Formula  Space group  Method  Volume per atom [Å3/atom]  measured
NiSe  F-43m, #216  DFT (r2SCAN)  18  NiSe (P63/mmc): volume 15.51 Å³/atom (diffraction)